Calculated properties

crystal  symmetry  case  theory  remark  result  measured
Zn₃SeTe₂  C222, no. 21  +1.5% (001) biaxial strain, out-of-plane dimension fixed  HLE17  -  calculated minimum direct band gap 0.735 eV  -
spinel Si₃N₄  -  +3% (111) biaxial strain, out-of-plane dimension fixed  HSE06  -  calculated minimum direct band gap 4.101 eV; median photon energy hν for optical transitions 11.52 eV; strain energy 38.22 meV/atom; mean biaxial stress (tension positive) 23.64 GPa  unstrained Si3N4 (γ, spinel, Fd-3m): band gap = 5.05 eV (direct)
WK₄O₅  I4, no. 79  biaxially strained by -1% in the (110) plane  mBJ  -  calculated minimum direct band gap 5.046 eV  -
Al₁₀In₂AsP₇Sb₄  Cm, no. 8  in the unit cell of Ga₂Al₁₀AsP₇Sb₄  SCAN0  -  calculated minimum direct band gap 1.583 eV  -
monoclinic CdSiO₃  -  -  HSEsol  -  calculated minimum direct band gap 4.342 eV  band gap = 5.1 eV (powder, 10 K, synchrotron UV-VUV luminescence excitation edge)
ZnCd₅SSe₅  P3m1, no. 156  -3% (0001) biaxial strain, out-of-plane dimension fixed  HSE06  -  calculated minimum direct band gap 1.594 eV; hole effective mass (harmonic mean over directions) 0.347 mₑ; mean biaxial stress (tension positive) -3.921 GPa  -
UCs₂O₄  Cmmm, no. 65  -  PBEsol  -  calculated minimum direct band gap 2.081 eV  -
Tl₂GeSe₃  P-1, no. 2  biaxially strained by -0.75% in the (001) plane  r²SCAN  -  calculated minimum direct band gap 1.565 eV  unstrained Tl2GeSe3 (triclinic, P-1): band gap = 1.7 eV
C₆H₈N₁₀O₁₀  P-1, no. 2  +1.6% (010) biaxial strain, out-of-plane dimension fixed  PBEsol+D3(BJ)  -  calculated minimum direct band gap 2.578 eV  -
GeSi₂O₆  C222, no. 21  biaxially strained by +0.8% in the (001) plane  HSE06@PBE  -  calculated minimum direct band gap 6.711 eV  -
C24H12B2N4S4  P-1  at 1.5 GPa  HSE06+D3(BJ)  -  calculated minimum direct band gap 1.228 eV  -
SnGe2SiS8  P-4  on the lattice of SnGe2SiSe8  PBE0-1/3  -  calculated minimum direct band gap 4.763 eV; median photon energy hν for optical transitions 8.029 eV  -
CaPb₂B₆O₁₂  R-3, no. 148  biaxially strained by -2.25% in the (0001) plane  r2SCAN+rVV10  -  calculated minimum direct band gap 4.683 eV  -
Zn₃Sn₂CaO₆  P4mm, no. 99  -  HSE06+D3(BJ)  doubtful  calculated minimum direct band gap 1.864 eV  -
Rb₄K₈SbAsBi₂  Imm2, no. 44  at 4 GPa  PBE0  -  calculated minimum direct band gap 1.654 eV  -
VNa₂KO₄  I-42m, no. 121  -  HSE06  -  calculated minimum direct band gap 5.634 eV; hole effective mass (harmonic mean over directions) 3.978 mₑ  -